Calculated properties

According to DFT (PBEsol), TiSiN2O (Cc) has a VRH shear modulus G of 44.19 GPa, an isotropic Young's modulus in the Voigt–Reuss–Hill (VRH) scheme of 116.6 GPa, a Hill-averaged Poisson ratio of 0.319, a longitudinal acoustic velocity (polycrystalline average) of 7.675 km s⁻¹ and a polycrystalline transverse sound velocity of 3.957 km s⁻¹.
According to optB88-vdW, Pt2PdSn (P4/mmm) has a cell volume per atom of 16.7 A^3/atom.
At the r2SCAN meta-GGA level, ZnBeAsH (P3m1) shows a N(E) within ~0.4 eV of E_F of 0.149 states/eV per atom and a highest Γ-point phonon frequency of the simulation cell of 1621 cm-1.
According to PET-MAD-S 1.6 (machine-learned potential), Zr2GaSb3 (P-4m2) (remark: without LO-TO splitting) has a highest phonon wavenumber at q = 0 (without LO–TO splitting) of 188 cm-1.
According to HSE06 hybrid DFT, Y2AsO2 (I4/mmm) has a min. optical phonon freq. at Γ (imag. as negative) of 65.85 cm-1.
Measurements on unstrained LaNbO4 (C2/c) find a volume of 13.85 Å³/atom (diffraction). According to SOGGA, scheelite lanthanum orthoniobate (+3% uniaxial strain along [001]) has a cell volume per atom of 13.9 A^3/atom.
At the vdW-DF2 level, Na2LiN9 (C2/m) shows an average electron effective mass of 1.58 m₀.
According to r2SCAN meta-GGA, ZrNiCu4 (F-43m) has a formation energy from the elements of -0.16 eV per atom.
According to r2SCAN meta-GGA, VNi5 (C2/m) (+1% uniaxial strain along [001]) has a min. optical phonon freq. at Γ (imag. as negative) of 181.1 cm-1.
According to MS1, BaSr3Mg2Sb2As2 (Cm) has a formation energy from the elements of -1.05 eV per atom.
According to rev-vdW-DF2, In4Ga2As3Sb3 (P3m1) has a cell volume per atom of 31.2 A^3/atom.
At the r²SCAN-L level, CdMg5S5Se (P3m1) shows an average electron effective mass of 0.31 m₀.
According to DFT (PBEsol), SrLi2GeS2Se2 (C2) (+2% biaxial strain in the (001) plane) has a min. optical phonon freq. at Γ (imag. as negative) of 80.72 cm-1, a mean electronic dielectric constant ε_∞ of 5.619 and a long-wavelength refractive index n_∞ averaged over polarisation directions of 2.370.
At the BLYP level, TiAgF6 (P-1) (+0.5% biaxial strain in the (001) plane) shows a largest local magnetic moment (spin contribution) of 0.603 μ_B.
According to MS1, AgZn2GaO4 (I-42m) has a cell volume per atom of 12.9 A^3/atom.
According to DFT (PBEsol), Ba4CoCuO6 (C2/m) has a cell volume per atom of 16.8 A^3/atom.
According to DFT (PBEsol), Ca2CoO3 (Immm) (remark: without LO-TO splitting) has a highest phonon wavenumber at q = 0 (without LO–TO splitting) of 767 cm-1.
At the DFT (PBEsol) level, Ca3MgSc2Ag6 (I4mm) shows a cell volume per atom of 21.4 A^3/atom.
According to GW (G₀W₀@PBEsol), BeGaAlTe4 (I-4) (+1.6% biaxial strain in the (001) plane) has a calculated energy band gap of 1.89 eV.
In experiments on unstrained Mo (Im-3m), the volume is 15.59 Å³/atom (diffraction). According to r2SCAN meta-GGA, bcc molybdenum (-0.8% biaxial strain in the (111) plane) has a cell volume per atom of 15.5 A^3/atom.
According to DFT (PBEsol), YScTi (I4mm) has a bulk modulus of 57 GPa.
According to PBEsol+DMFT, Zr3V2NbN6 (P3m1) has a largest lasting magnetic moment of any d shell in the paramagnetic regime of 1.930 μ_B and a highest instantaneous on-site magnetic moment of the d electrons of 2.423 μ_B.
Experimentally, unstrained SiC (3C (zinc blende), F-43m) has a highest zone-centre phonon of 797.5 cm⁻¹ (292 K, FTIR reflectance). At the r2SCAN meta-GGA level, 4H-carborundum (P63mc) (+4.5% shear strain between [0001] and [1-100]) (remark: without LO-TO splitting) shows a highest phonon wavenumber at q = 0 (without LO–TO splitting) of 928 cm-1.
According to MACE-MPA-0 (machine-learned potential), V6IrAu (Pm-3) has a cell volume per atom of 14.0 A^3/atom.